Calculations on GaSbBN3 (space group P3m1) (in the GaAlBN3 lattice) with rev-vdW-DF2 yield an avg. NN distance rNN of 1.858 angstrom and a mean Sb-site bond distance (CN = 3) of 2.085 angstrom.

Calculations on Li2NbOF5 (space group P31) with LDA yield an electron band mass of 8.32 m_0.

With LDA, we obtain for geikielite (TiMgO3) (space group R-3) a cell volume per atom of 9.9 Å^3/atom. As measured, it has a volume of 10.26 Å³/atom (diffraction).

Calculations on face-centered cubic Nb with GGA-PBE yield a mean density of states in a window of roughly ±0.2 eV centred on EF of 1.524 states/eV per atom and a ⟨vF⟩ of 4.895 10⁵ m/s.

Calculations on GeSi3 (space group P3m1) with r²SCAN yield a cell volume per atom of 20.7 Å^3/atom.

Calculations on Ga2NSb (space group P-4m2) with GGA-PBEsol yield a ρ_calc of 6.218 g/cm³, an avg. NN distance rNN of 2.225 angstrom, a cell parameter a of 3.125 angstrom, a c of 7.528 angstrom and a mean Sb-site bond distance (CN = 4) of 3.014 angstrom.

With GGA-PBE, we obtain for antifluorite Mg2Ge (space group Fm-3m) (at 3 GPa) an electron band mass of 0.22 m_0. Measurements on Mg2Ge (Fm-3m) at ambient pressure find an electron mass of 0.18 m_e (quoted in a review).

Calculations on Pd2Ni2GeSi3 (space group Pm) with GGA-PBE yield a mean density of states in a window of roughly ±0.2 eV centred on EF of 0.311 states/eV per atom.

Calculations on Hf2TiNbN4 (space group Pmn21) (+1% biaxial strain in the (001) plane) with PET-OMAD-S (machine-learned potential) yield a cell volume per atom of 10.8 Å^3/atom.

With r²SCAN, we obtain for a nanosheet of TiSSe a workfunction of 5.59 eV.

With GGA-PBE, we obtain for HfWC2 (space group R-3m) (-1% uniaxial strain along [1-100]) an average strain perpendicular to the loading direction of 0.242 %.

With LDA, we obtain for WC-type NbN (space group P-6m2) a cell volume per atom of 10.7 Å^3/atom. In the lab, NbN (P-6m2) shows a volume of 10.44 Å³/atom (diffraction).

Calculations on rutile WO2 with r²SCAN yield a mean density of states in a window of roughly ±0.2 eV centred on EF of 0.269 states/eV per atom.

Calculations on PdPtSbBi (space group P3m1) with MACE-MPA-0 (machine-learned potential) yield a single-crystal elastic constant C44 of 25.09 GPa.

With PET-OMat-S (machine-learned potential), we obtain for NiPdPtFe (space group P2/m) (+1.5% strain applied along the [100] axis) a strain energy per atom of 2.502 meV/atom and a uniaxial tensile stress (negative in compression) of 4.068 GPa.

With HSE06@PBE, we obtain for ZnPb3O4 (space group P4mm) (+0.5% uniaxial strain along [100]) a computed E_gap of 2.34 eV.